{"formula": "Na₂Co₅Ge₄O₁₄", "sg": "P1̄, No. 2", "xc": "r2SCAN meta-GGA", "maximum spin magnetic moment on a single atom [μB]": 2.700}
{"formula": "ErCoAuB₂", "sg": "I4̄m2, No. 119", "case": "lattice parameters set to ErCoCuB₂ values", "xc": "DFT (PBEsol)", "⟨d_NN⟩ [Å]": 2.102, "mean distance d_avg of the 4 nearest atoms from the Au site [Å]": 2.216}
{"formula": "La₂MnAlO₆", "sg": "P4/mmm, No. 123", "xc": "PET-OMat-S (machine-learned potential)", "bulk modulus B [GPa]": 163}
{"formula": "SrAg₂Si₂", "sg": "I4/mmm, No. 139", "case": "under biaxial strain of +2% in the (001) plane", "xc": "r2SCAN meta-GGA", "volume [Å^3/atom]": 21, "experimental value": "unstrained SrAg2Si2 (I4/mmm): volume = 20.11 Å³/atom (diffraction)"}
{"formula": "TiNbO₄", "sg": "I4̄m2, No. 119", "xc": "DFT (PBE)", "volume [Å^3/atom]": 13}
{"formula": "SnO₂", "sg": "P4₂/nmc, No. 137", "xc": "B3LYP", "calculated lowest direct band-gap energy E_dir [eV]": 2.550, "experimental value": "SnO2 (rutile, P42/mnm): band gap = 3.7 eV"}
{"formula": "ZrWTi₂Si₄", "sg": "Pmm2, No. 25", "xc": "DFT (PBE)", "DOS near E_F (about ±0.2 eV) [states/eV per atom]": 0.582}
{"formula": "VOCl", "sg": "Pmmn, No. 59", "case": "-2.4% (001) biaxial strain, out-of-plane dimension fixed", "xc": "DFT-LDA", "DOS near E_F (about ±0.2 eV) [states/eV per atom]": 1.032, "spin polarization near E_F [%]": 100, "maximum spin magnetic moment on a single atom [μB]": 1.788, "experimental value": "unstrained VOCl (Pmmn): ordered moment = 1.3 μB (for V, 2 K, neutron powder diffraction)"}
{"formula": "W2NbCN2", "sg": "Pm", "xc": "DFT-LDA", "remark": "doubtful: it includes the strain energy of another functional's geometry", "heat of formation [eV per atom]": -0.6}
{"formula": "ordered Hf₀.₄Ti₀.₆N", "sg": "R3̄m, No. 166", "case": "under biaxial strain of +2% in the (0001) plane", "xc": "DFT (PBE)", "volume [Å^3/atom]": 11}
{"formula": "ordered ZnSe₀.₅Te₀.₅", "sg": "P3m1, No. 156", "xc": "Stillinger-Weber (force field)", "bulk modulus B [GPa]": 78}
{"formula": "Li₃Ni₃AgO₈", "sg": "R3̄m, No. 166", "case": "pressure: 15 GPa", "xc": "DFT (PBEsol)", "magnetic moment [μ_B/atom]": 0.2}
{"formula": "Mo3Fe3AlGe", "sg": "Pm", "case": "+0.8% biaxial strain in the (010) plane", "xc": "DFT (PBE)", "cell parameter a [Å]": 5.408, "unit-cell parameter b [Å]": 4.384, "c-axis lattice parameter [Å]": 5.460, "theoretical density [g/cc]": 8.173, "⟨d_NN⟩ [Å]": 2.601, "shortest Fe–neighbor distance in the first coordination shell [Å]": 2.541}
{"formula": "MgZn₂O₃", "sg": "P3m1, No. 156", "case": "under biaxial strain of -3% in the (0001) plane", "xc": "DFT (PBEsol)", "lowest zone-center optical phonon frequency (negative if imaginary) [1/cm]": 48.84}
{"formula": "ordered AgCl₀.₅Br₀.₅", "sg": "R3̄m, No. 166", "xc": "SevenNet-0 (machine-learned potential)", "polycrystalline shear modulus in the Voigt-Reuss-Hill approximation [GPa]": 4.59, "VRH-averaged elastic modulus E [GPa]": 13.28, "elastic modulus C11 [GPa]": 49.44, "elastic modulus C12 [GPa]": 39.52, "elastic modulus C13 [GPa]": 37.60, "elastic modulus C33 [GPa]": 47.63}
{"formula": "GaBP2", "sg": "P-4m2", "xc": "DFT (PBEsol)", "cell parameter a [Å]": 3.470, "c-axis lattice parameter [Å]": 5.131, "theoretical density [g/cc]": 3.828, "⟨d_NN⟩ [Å]": 2.102, "shortest Ga–neighbor distance in the first coordination shell [Å]": 2.290, "distance from Ga to its farthest first-shell neighbor [Å]": 2.290}